Computed values

* AlGa₂N₃ (P3m1): DFT (PBE) electron band mass 0.19 m_0
* GeSiC₂ (P6̄m2), [11̄00] axis strained by -3%, remaining dimensions unchanged: PBE+D3 electron band mass 0.53 m_0
* GaSc₂N₃ (I4/mmm), [001] axis strained by -4.5%, remaining dimensions unchanged: mBJ electron band mass 0.40 m_0
* half-Heusler ZrNiGe (F-43m): MS2 electron band mass 0.66 m_0
* antifluorite Na₂S (Fm3̄m), 8 GPa: DFT (PBEsol) electron band mass 0.29 m_0
* cubic Rb₂Se, +1.2% equibiaxial strain in (001): DFT (PBEsol) electron band mass 0.31 m_0
* hexagonal Li3P (P63/mmc), +1.5% biaxial strain in the (11-20) plane: WC electron band mass 0.29 m_0
* zinc-blende ZnS (F4̄3m), 10 GPa: DFT (PBEsol) electron band mass 0.19 m_0 [measured: ZnS (cubic, F-43m) at ambient pressure: electron mass 0.34 m_e]
* AlGaN₂ (P3m1), -2.4% equibiaxial strain in (0001): DFT (PBEsol) electron band mass 0.25 m_0
* Rh₂MgO₄ (Fd3̄m), in the MgAl₂O₄ lattice: DFT (PBE) electron band mass 0.57 m_0
* zinc-blende ZnTe: WC electron band mass 0.08 m_0 [measured: electron mass 0.13 m_e]
* InB₃N₄ (P4̄3m), -0.75% equibiaxial strain in (001): GFN1-xTB (tight binding) (remark: doubtful) electron band mass 0.63 m_0
* ferroelectric NaNO₂, -0.5% equibiaxial strain in (010): DFT (LDA) electron band mass 2.43 m_0
* Na₄H₃I (Pm3̄m): DFT (PBEsol) electron band mass 0.49 m_0
* MgGeN₂ (R3̄m): SCAN electron band mass 0.41 m_0
* BAl2P2As (P3m1): DFT (PBEsol) electron band mass 0.34 m_0
* Mg2ZnO3 (I4/mmm), +2.25% biaxial strain in the (001) plane: DFT (PBEsol) electron band mass 0.28 m_0
* defect chalcopyrite In₂HgTe₄ (I4̄): DFT (PBEsol) electron band mass 0.05 m_0
* gamma-CuI: DFT (LDA) electron band mass 0.14 m_0 [measured: electron mass 0.3 m_e (from emission band temperature shift, exciton-electron collision emission)]
* wurtzite AlN (P6₃mc): r²SCAN+D3(BJ) electron band mass 0.31 m_0
* zinc-blende InP: DFT (PBEsol) electron band mass 0.04 m_0 [measured: electron mass 0.077 m_e (at Γ)]
* Ca3NSb (Pm-3m), +1.6% uniaxial strain along [001], other dimensions held: DFT (PBEsol) electron band mass 0.15 m_0
* Ca₂TeS (P4/mmm): DFT (PBEsol) electron band mass 0.32 m_0
* antifluorite Li2Se (Fm-3m), at 4 GPa: vdW-DF-cx electron band mass 0.36 m_0